| crystal | symmetry | system | functional | cell length a [Å] | unit-cell parameter c [Å] | theoretical density [g/cm^3] | ⟨d$_{NN}$⟩ [Å] | shortest bond length from Ge to its first coordination sphere [Å] | largest Ge–ligand distance in the first coordination shell [Å] | measured |
|---|---|---|---|---|---|---|---|---|---|---|
| 4H-Ge | No. 194 | uniaxial strain ε = +1% along [0001] | r2SCAN | 3.999 | 13.28 | 5.247 | 2.457 | 2.457 | 2.490 | unstrained Ge (4-layer polytype, P63/mmc): a = 3.99, c = 13.107 Å (powder X-ray diffraction refinement); unstrained Ge (cubic, Fd-3m): density = 5.323 g/cm³ (298 K) |